DFT results

Calculations on InTi3N2 in P63/mmc, no. 194 with r2SCAN yield a percentage of the positive CTE contribution offset by negative-Grüneisen modes at 300 K (r2SCAN) of 0.00 % and a mean linear thermal expansion coefficient at 300 K within the full quasi-harmonic approximation (r2SCAN) of 8.8 ×10⁻⁶ K⁻¹.
With r2SCAN, we obtain for orthorhombic Ba2SiO4 a percentage of the positive CTE contribution offset by negative-Grüneisen modes at 300 K (r2SCAN) of 0.00 %, a mean linear thermal expansion coefficient at 300 K within the full quasi-harmonic approximation (r2SCAN) of 16.1 ×10⁻⁶ K⁻¹ and a thermal expansion mismatch (r2SCAN mean α_L over 300–1000 K vs. 5 × 10⁻⁶/K) of 10.47 ×10⁻⁶ K⁻¹.
With r2SCAN, we obtain for Sc2Si in Pnma, no. 62 a percentage of the positive CTE contribution offset by negative-Grüneisen modes at 300 K (r2SCAN) of 0.00 %, a mean linear thermal expansion coefficient at 300 K within the full quasi-harmonic approximation (r2SCAN) of 10.4 ×10⁻⁶ K⁻¹ and a thermal expansion mismatch (r2SCAN mean α_L at 300 K vs. 21 × 10⁻⁶/K) of 11.0 ×10⁻⁶ K⁻¹.
Calculations on Mg2ZnSeS2 in Cmc21, no. 36 with r2SCAN yield a percentage of the positive CTE contribution offset by negative-Grüneisen modes at 300 K (r2SCAN) of 25 %, a mean linear thermal expansion coefficient at 300 K within the full quasi-harmonic approximation (r2SCAN) of 6.3 ×10⁻⁶ K⁻¹ and a r2SCAN-calculated strength of the thermoelastic relaxation at 300 K of 3.73 parts per thousand.
With r2SCAN, we obtain for MnP-type NiGe a percentage of the positive CTE contribution offset by negative-Grüneisen modes at 300 K (r2SCAN) of 0.00 %, a mean linear thermal expansion coefficient at 300 K within the full quasi-harmonic approximation (r2SCAN) of 13.2 ×10⁻⁶ K⁻¹ and a Young's modulus × (r2SCAN average linear CTE at 300 K)² of 27.8 J/(m³ K²).
Calculations on LaRhP in I41md, no. 109 with r2SCAN yield a percentage of the positive CTE contribution offset by negative-Grüneisen modes at 300 K (r2SCAN) of 0.00 % and a mean linear thermal expansion coefficient at 300 K within the full quasi-harmonic approximation (r2SCAN) of 9.5 ×10⁻⁶ K⁻¹.
In experiments on MgAl2O4 (Fd-3m), the linear thermal expansion coefficient is 7.6 10⁻⁶/K (spinel). With r2SCAN, we obtain for MgAl2O4 spinel in Fd-3m, no. 227 a percentage of the positive CTE contribution offset by negative-Grüneisen modes at 300 K (r2SCAN) of 2 %, a mean linear thermal expansion coefficient at 300 K within the full quasi-harmonic approximation (r2SCAN) of 5.8 ×10⁻⁶ K⁻¹ and a r2SCAN thermal pressure coefficient between 300 and 1000 K of 4.54 MPa/K.
With r2SCAN, we obtain for BaLaAlO4 in P212121, no. 19 a percentage of the positive CTE contribution offset by negative-Grüneisen modes at 300 K (r2SCAN) of 0.00 %, a mean linear thermal expansion coefficient at 300 K within the full quasi-harmonic approximation (r2SCAN) of 11.5 ×10⁻⁶ K⁻¹ and a thermal expansion mismatch (r2SCAN mean α_L over 300–1000 K vs. 5 × 10⁻⁶/K) of 6.87 ×10⁻⁶ K⁻¹.
With r2SCAN, we obtain for B1 LaP a percentage of the positive CTE contribution offset by negative-Grüneisen modes at 300 K (r2SCAN) of 0.00 % and a mean linear thermal expansion coefficient at 300 K within the full quasi-harmonic approximation (r2SCAN) of 9.2 ×10⁻⁶ K⁻¹.
Experimentally, Ca2Sb2O7 (Imma) has a linear thermal expansion coefficient of 9.07 10⁻⁶/K (298 to 1273 K, in situ high-temperature powder X-ray diffraction). Calculations on weberite Ca2Sb2O7 with r2SCAN yield a percentage of the positive CTE contribution offset by negative-Grüneisen modes at 300 K (r2SCAN) of 3 % and a mean linear thermal expansion coefficient at 300 K within the full quasi-harmonic approximation (r2SCAN) of 7.9 ×10⁻⁶ K⁻¹.
With r2SCAN, we obtain for Nd3PS3 in R3c, no. 161 a percentage of the positive CTE contribution offset by negative-Grüneisen modes at 300 K (r2SCAN) of 0.00 % and a mean linear thermal expansion coefficient at 300 K within the full quasi-harmonic approximation (r2SCAN) of 14.7 ×10⁻⁶ K⁻¹.
Experimentally, VO2 (monoclinic, low-temperature, P21/c) has a linear thermal expansion coefficient of 6.4 10⁻⁶/K (290 to 335 K, average over directions). Calculations on B-phase VO2 with r2SCAN yield a percentage of the positive CTE contribution offset by negative-Grüneisen modes at 300 K (r2SCAN) of 13 %, a mean linear thermal expansion coefficient at 300 K within the full quasi-harmonic approximation (r2SCAN) of 4.7 ×10⁻⁶ K⁻¹ and a r2SCAN-calculated strength of the thermoelastic relaxation at 300 K of 3.34 parts per thousand.
Calculations on Li4TiO4 in Cmcm, no. 63 with r2SCAN yield a percentage of the positive CTE contribution offset by negative-Grüneisen modes at 300 K (r2SCAN) of 0.00 %, a mean linear thermal expansion coefficient at 300 K within the full quasi-harmonic approximation (r2SCAN) of 16.1 ×10⁻⁶ K⁻¹ and a Young's modulus × (r2SCAN average linear CTE at 300 K)² of 26.7 J/(m³ K²).
With r2SCAN, we obtain for Gd2Co7-type Y2Ni7 a percentage of the positive CTE contribution offset by negative-Grüneisen modes at 300 K (r2SCAN) of 0.00 % and a mean linear thermal expansion coefficient at 300 K within the full quasi-harmonic approximation (r2SCAN) of 11.6 ×10⁻⁶ K⁻¹.
With r2SCAN, we obtain for Zr8SnSi7 in P-1, no. 2 a percentage of the positive CTE contribution offset by negative-Grüneisen modes at 300 K (r2SCAN) of 0.00 % and a mean linear thermal expansion coefficient at 300 K within the full quasi-harmonic approximation (r2SCAN) of 8.1 ×10⁻⁶ K⁻¹.
Calculations on CoNiCuGe2 in Pmma, no. 51 with r2SCAN yield a percentage of the positive CTE contribution offset by negative-Grüneisen modes at 300 K (r2SCAN) of 0.00 %, a mean linear thermal expansion coefficient at 300 K within the full quasi-harmonic approximation (r2SCAN) of 13.6 ×10⁻⁶ K⁻¹ and a Young's modulus × (r2SCAN average linear CTE at 300 K)² of 32.9 J/(m³ K²).
With r2SCAN, we obtain for Ca2PrSi4 in Immm, no. 71 a percentage of the positive CTE contribution offset by negative-Grüneisen modes at 300 K (r2SCAN) of 0.00 % and a mean linear thermal expansion coefficient at 300 K within the full quasi-harmonic approximation (r2SCAN) of 14.3 ×10⁻⁶ K⁻¹.
With r2SCAN, we obtain for ZrTiN in Pmmn, no. 59 a percentage of the positive CTE contribution offset by negative-Grüneisen modes at 300 K (r2SCAN) of 0.00 % and a mean linear thermal expansion coefficient at 300 K within the full quasi-harmonic approximation (r2SCAN) of 6.6 ×10⁻⁶ K⁻¹.
Calculations on Y11Mg9Ni4 in Cmmm, no. 65 with r2SCAN yield a percentage of the positive CTE contribution offset by negative-Grüneisen modes at 300 K (r2SCAN) of 0.00 % and a mean linear thermal expansion coefficient at 300 K within the full quasi-harmonic approximation (r2SCAN) of 14.2 ×10⁻⁶ K⁻¹.
Calculations on Ag2GeS3 in P21/c, no. 14 with r2SCAN yield a percentage of the positive CTE contribution offset by negative-Grüneisen modes at 300 K (r2SCAN) of 0.00 %, a highest linear thermal expansivity over all directions at 300 K from r2SCAN of 44.8 ×10⁻⁶ K⁻¹, a lowest linear thermal expansion coefficient in any direction at 300 K (r2SCAN) of 3.3 ×10⁻⁶ K⁻¹ and a coefficient of linear thermal expansion α along the lowest-expansion axis (300 K, r²SCAN) of 3.3 ×10⁻⁶ K⁻¹.
Calculations on BaCu2SnSe4 in Ama2, no. 40 with r2SCAN yield a percentage of the positive CTE contribution offset by negative-Grüneisen modes at 300 K (r2SCAN) of 0.00 %, a mean linear thermal expansion coefficient at 300 K within the full quasi-harmonic approximation (r2SCAN) of 16.6 ×10⁻⁶ K⁻¹, a highest linear thermal expansivity over all directions at 300 K from r2SCAN of 18.0 ×10⁻⁶ K⁻¹, a lowest linear thermal expansion coefficient in any direction at 300 K (r2SCAN) of 10.1 ×10⁻⁶ K⁻¹ and a coefficient of linear thermal expansion α along the lowest-expansion axis (300 K, r²SCAN) of 10.1 ×10⁻⁶ K⁻¹.
Calculations on Zr6Fe16Si7 in I4/mmm, no. 139 with r2SCAN yield a percentage of the positive CTE contribution offset by negative-Grüneisen modes at 300 K (r2SCAN) of 0.00 % and a mean linear thermal expansion coefficient at 300 K within the full quasi-harmonic approximation (r2SCAN) of 10.8 ×10⁻⁶ K⁻¹.
Experimentally, BaO (Fm-3m) has a linear thermal expansion coefficient of 17.8 10⁻⁶/K (cubic). With r2SCAN, we obtain for rocksalt BaO a percentage of the positive CTE contribution offset by negative-Grüneisen modes at 300 K (r2SCAN) of 0.00 %, a mean linear thermal expansion coefficient at 300 K within the full quasi-harmonic approximation (r2SCAN) of 16.7 ×10⁻⁶ K⁻¹ and a r2SCAN thermal pressure coefficient between 300 and 1000 K of 3.51 MPa/K.
Calculations on Cr4SiSe8 in F-43m, no. 216 with r2SCAN yield a percentage of the positive CTE contribution offset by negative-Grüneisen modes at 300 K (r2SCAN) of 0.00 % and a mean linear thermal expansion coefficient at 300 K within the full quasi-harmonic approximation (r2SCAN) of 11.0 ×10⁻⁶ K⁻¹.